DFT results

Within LDA, CuGeO₂ (space group P4/nmm, #129) is found to have an atomic volume of 12.5 Å³/atom. Within MACE-MPA-0 (machine-learned potential), Mn3Fe3GaGe (space group P4mm) is found to have an atomic volume of 12.4 Å³/atom. β1-PdZn was studied in PBE, where its atomic volume equals 14.4 Å³/atom. As measured, it has a volume of 14.06 Å³/atom (diffraction). Ge₂Bi₂STe₄ (space group R3m, #160) was studied in r2SCAN+rVV10, where its me* equals 0.23 mₑ. Within PBE+D3, In₅AlP₆ (space group Cm, #8) (-2% uniaxial strain along [001]) is found to have a me* of 0.09 mₑ. Within PET-OMat-S (machine-learned potential), Ta₂NbCN₂ (space group Cm, #8) (Cm order with 44% unlike pairs) is found to have a heat of formation of -0.86 eV per atom. WSeTe (space group P6̄m2, #187) (-1.5% biaxial strain in the (0001) plane) was studied in MACE-MPA-0+D3(BJ) (machine-learned potential), where its E_strain equals 5.151 meV/atom and its mean in-plane stress σ∥ (positive = tensile) equals -2.446 GPa. Within revPBE, RhBi₂ (space group P2₁/c, #14) is found to have a density of states within about 0.4 eV of the Fermi energy of 0.413 states/eV per atom. Within LDA, ordered SnS₀.₂₅Se₀.₅Te₀.₂₅ (space group Pmmm, #47) is found to have an atomic volume of 26.1 Å³/atom. Within PBEsol, HfSnSi₂O₈ (space group Cmmm, #65) is found to have a density of 6.641 g cm⁻³ and a mean nearest-neighbor separation of 1.842 Å. A free-standing 2D crystal of PdTaNbSe₆ (+1.2% biaxial strain in its plane) was studied in LDA, where its work function Φ equals 5.47 eV. Within r²SCAN, TiNbCo₆ (space group P4/mmm, #123) (-1.5% biaxial strain in the (001) plane) is found to have a strain perpendicular to the (001) plane of 1.501 %. NaIn₃ (space group Pm3̄m, #221) was studied in vdW-DF-cx, where its K0 equals 33 GPa. Hf₂ZrS₆ (space group P3̄m1, #164) (+1.5% shear strain between [11-20] and [1-100]) was studied in LDA, where its theoretical E_gap equals 0.59 eV. NaInHf₂Se₆ (space group Amm2, #38) (at 4 GPa) was studied in PBEsol, where its atomic volume equals 23.8 Å³/atom. ordered ZnS₀.₅Se₀.₅ (space group P3m1, #156) (-0.75% biaxial strain in the (0001) plane) was studied in PET-MAD-S 1.6 (machine-learned potential), where its atomic volume equals 21.0 Å³/atom. CsCl-type NaBr was studied in r²SCAN (remark: doubtful: it includes the strain energy of another functional's geometry), where its energy relative to the rock-salt phase equals 156.4 meV/atom. Within PBEsol, PdCoSi₄ (space group R3̄m, #166) is found to have a heat of formation of -0.45 eV per atom. Within PBE, a free-standing 2D crystal of ZrSnSSe₃ is found to have a cell parameter a of 3.758 Å, a unit-cell parameter b of 6.696 Å, a mean nearest-neighbor separation of 2.630 Å, a thickness excluding van der Waals radii of 3.269 Å, a shortest Zr–neighbor distance in the first coordination shell of 2.522 Å and a maximum first-shell Zr–neighbour separation r_max of 2.810 Å. Cd₂SbPTe₆ (space group Cm, #8) was studied in PBE+D3(BJ), where its atomic volume equals 29.4 Å³/atom. Within r²SCAN, B2 ScPt (space group Pm-3m) is found to have a heat of formation of -1.32 eV per atom. When it is measured, the formation enthalpy is -209.6 kJ/mol. A sheet of Sb2OTe2 (-1.5% biaxial strain in its plane) was studied in PBE, where its ionisation energy equals 4.54 eV. Within PBEsol, TiMoPt₃Co₃ (space group P4̄m2, #115) is found to have a density of states within about 0.2 eV of the Fermi energy of 0.750 states/eV per atom, an electron spin polarization in an energy window around EF of -17.49 % and a maximum local spin moment of 0.751 Bohr magnetons. WSTe (space group P6̄m2, #187) was studied in r²SCAN (remark: doubtful: it includes the strain energy of another functional's geometry), where its heat of formation equals -0.42 eV per atom. half-Heusler YNiBi (space group F4̄3m, #216) (+3% biaxial strain in the (001) plane) was studied in PET-OMAD-S (machine-learned potential), where its lowest optical phonon frequency at Γ (imaginary shown as negative) equals 128.5 1/cm. Within LDA, FeCoGa2 (space group P4/mmm) is found to have a net magnetic moment μ of 0.09 μB/atom. Within PBE+D2, Ga₇N₂P₅ (space group R3m, #160) is found to have a theoretical E_gap of 0.00 eV. Within HSE06, ScAl3O6 (space group P-3m1) (at 4 GPa) is found to have a theoretical direct gap Eg,dir of 6.023 eV. Li₂SnMoO₆ (space group R3̄, #148) (-4.5% biaxial strain in the (0001) plane, other dimensions held) was studied in PBE, where its theoretical direct gap Eg,dir equals 2.926 eV. TaSiC2 (space group P3m1) was studied in PBEsol, where its density of states within about 0.4 eV of the Fermi energy equals 0.357 states/eV per atom. YSc4GaN6 (space group C2) (on the lattice of YSc4InN6) was studied in PBE, where its direction-averaged hole mass mh (harmonic mean) equals 0.389 mₑ. Within PET-MAD-S 1.6 (machine-learned potential), SnSi2 (space group I-4m2) (+1.6% biaxial strain in the (110) plane, other dimensions held) is found to have a lowest optical phonon frequency at Γ (imaginary shown as negative) of 73.79 1/cm.